Computed values

- TiWO5 [I4mm], at 3 GPa: vdW-DF-cx calculated lowest direct bandgap 0.708 eV
- GeS, sheet, +2% biaxial strain in its plane: HSE06@PBE calculated lowest direct bandgap 2.750 eV
- NbO6ScSr2 [P4/mmm]: r²SCAN+rVV10 calculated lowest direct bandgap 1.250 eV
- O6Si2Zr [C222], +2.4% biaxial strain in the (001) plane: PBE0@PBE calculated lowest direct bandgap 7.749 eV
- GeMg2O6Si [R3], +1.5% biaxial strain in the (0001) plane: GW (G0W0 from PBE) calculated lowest direct bandgap 7.196 eV
- chalcopyrite magnesium silicon diphosphide [I-42d], +1.6% uniaxial strain along [001]: HSE06@PBE calculated lowest direct bandgap 2.035 eV [observed: unstrained MgSiP2 (chalcopyrite, I-42d): band gap 2.34 eV (UV-vis-NIR transmittance)]
- galena (lead monosulfide) [Fm-3m]: rev-vdW-DF2 calculated lowest direct bandgap 0.401 eV [observed: smallest direct gap 0.41 eV (rocksalt, 300 K, direct)]
- LaYO3 [P3m1], +2% uniaxial strain along [11-20]: HSE06@PBE calculated lowest direct bandgap 6.272 eV
- beta-quartz silicon(IV) oxide, -1% biaxial strain in the (0001) plane: GLLB-SC calculated lowest direct bandgap 9.818 eV [observed: unstrained SiO2 (P42/mnm): optical gap 8.75 eV (single crystal, 290 K, optical absorption threshold)]
- MgO2Sn [P4mm]: HSE06@PBE calculated lowest direct bandgap 2.783 eV
- Au2O3 [Fdd2]: HSE03 calculated lowest direct bandgap 2.421 eV
- Sc2GaN3 [Immm], on the lattice of Sc2InN3: HSE06 calculated lowest direct bandgap 2.593 eV
- AsB2N [P-4m2], +0.5% biaxial strain in the (110) plane: HSE06 calculated lowest direct bandgap 0.911 eV
- rock-salt caesium chloride [Fm-3m]: WC calculated lowest direct bandgap 5.231 eV [observed: CsCl (Pm-3m): band gap 8.3 eV]
- CuPt-type GaInP2, -1% biaxial strain in the (0001) plane: LDA calculated lowest direct bandgap 0.645 eV [observed: unstrained GaInP2 (R3m): band gap 1.8 eV (spontaneously ordered sample, approximate value)]
- CdI2-type magnesium diiodide [P-3m1]: HSE06@PBE calculated lowest direct bandgap 4.746 eV
- Be3O4Zn [I-42m]: PBE calculated lowest direct bandgap 4.491 eV
- Hf2S4Se2Zr, nanosheet, +3.2% uniaxial strain along a shortest lattice vector: HSE06@PBE calculated lowest direct bandgap 2.238 eV
- MgO8Sc4Zn [F-43m]: GLLB-SC calculated lowest direct bandgap 6.549 eV
- O2PbSeZr [P4/mmm], at 10 GPa: HSE06@PBE calculated lowest direct bandgap 1.249 eV
- Ba2LaTaO6 [R-3], +1% biaxial strain in the (0001) plane: PBEsol calculated lowest direct bandgap 3.716 eV
- GaInO3 [R32]: LDA calculated lowest direct bandgap 1.784 eV [observed: GaInO3 (β-Ga2O3 type, C2/m): band gap 3.3 eV (approximate)]
- InN2Sc [R-3m], +1.5% biaxial strain in the (0001) plane: GLLB-SC calculated lowest direct bandgap 3.671 eV
- alpha-LiAlO2 [R-3m], +1% uniaxial strain along [0001], other dimensions held: HSE06@PBE calculated lowest direct bandgap 8.309 eV